When ScSbTe3 [P2/m] is calculated with r2SCAN+D3(BJ)-ATM, the electron effective mass m* is 0.36 m0.
When the (11-20) face of ordered Mg0.5Zn0.5O [R3m] (t_film = 8.2 Å) is calculated with HSE06, the theoretical direct band gap is 3.409 eV. As measured, Mg0.5Zn0.5O (alloy, P63mc) has a band gap of 4.5 eV (film).
We ran PBE+D3(BJ) on a two-dimensional crystal of Sn3PbO4 [P4mm] (1 ML) and found that its mean NN distance is 2.244 Å, its distance between the outermost atomic planes is 2.470 Å and its cell parameter a is 5.458 Å.
We ran PET-OMat-S (machine-learned potential) on the (100) face of Al2GaSbAs2 [I-4m2] (t_film = 8.4 Å) and found that its surface energy σ is 0.56 J/m2.